HISS predicts that AgMn₂InTe₄ in I4̄2m has a magnetic moment of 0.00 μ_B/atom.

GGA-PBEsol predicts that Zr₂GaC in P6₃/mmc has a wavenumber of the lowest-lying optical phonon at the Brillouin zone centre (negative if imaginary) of 67.00 cm⁻¹, a ρab (phonon-limited, 300 K) of 17.84 μΩ-cm, a phonon contribution to the c-axis resistivity at 300 K of 102.3 μΩ-cm, an electron-phonon coupling constant λ of 0.328 and an electron mean free path (EMFP) at 300 K of 8.201 nm.

r2SCAN meta-GGA gives NbPO₅ in P4/nmm (keeping the NbAsO₅ lattice) a mean distance to the closest neighbouring atom of 1.602 Å and an average P-site bond length (4 nearest neighbors) of 1.539 Å.

r2SCAN meta-GGA predicts that ordered Sn₀.₂Si₀.₃Ge₀.₅ in R3m (remark: without LO-TO splitting) has a top zone-centre optical mode of 393 cm⁻¹.

PET-OMAD-S (machine-learned potential) gives Cr3Si in Pm-3n (-2% biaxial strain in the (111) plane) an E_strained − E_unstrained of 13.95 meV per atom and a mean in-plane stress (negative in compression) of -10.50 GPa.

r²SCAN+D3(BJ) gives CaLaPd₂As₂ in P3̄m1 (under uniaxial strain of +2.4% in the [112̄0] direction) a mean atomic volume of 21.6 Å³ per atom.

HSE06 hybrid DFT gives Y₄MgAg in P4/mmm a computed energy band gap of 0.00 eV.

HSE06+D3(BJ) gives ordered SnS₁.₅Se₀.₅ in P1̄ (under biaxial strain of +1.6% in the (100) plane) a mean atomic volume of 23.3 Å³ per atom.

HSE12 predicts that MgLaY in I4mm has a density of states within about 0.4 eV of the Fermi energy of 0.912 states/eV per atom.

HISS gives Ga₄CO₄ in I4̄ a wavenumber of the lowest-lying optical phonon at the Brillouin zone centre (negative if imaginary) of 168.3 cm⁻¹.

LAK predicts that NbRuIrMo in Pmmm (remark: doubtful: it includes the strain energy of another functional's geometry) has a formation enthalpy of -0.23 eV per atom.

GGA-PBEsol gives Ca₄BiTe₂Br in I4/mmm (pressurized to 0.5 GPa) a mean atomic volume of 30.6 Å³ per atom.

PET-OMat-S (machine-learned potential) predicts that TaRhPtCu in F-43m has a formation enthalpy of -0.41 eV per atom.

r²SCAN+rVV10 gives SbAlNP in P222₁ (keeping the GaAlNP lattice) a density of states within about 0.2 eV of the Fermi energy of 0.146 states/eV per atom.

In the lab, unstrained Ni3Co (Fm-3m) shows an ordered moment of 1.9 μB (for Co, neutron diffraction). WC predicts that Ni₃Co in Pm3̄m (keeping the Ni₃Sn lattice) has a density of states within about 0.2 eV of the Fermi energy of 1.831 states/eV per atom, an average Fermi velocity of 1.903 10⁵ m/s, a spin polarization near EF of -82.81 % and a maximum local spin moment of 1.978 Bohr magnetons.

In experiments on HfGeO4 (I41/a), the volume is 10.34 Å³/atom (diffraction). DFT-LDA gives HfGeO4 in I41/amd a mean atomic volume of 11.4 Å³ per atom.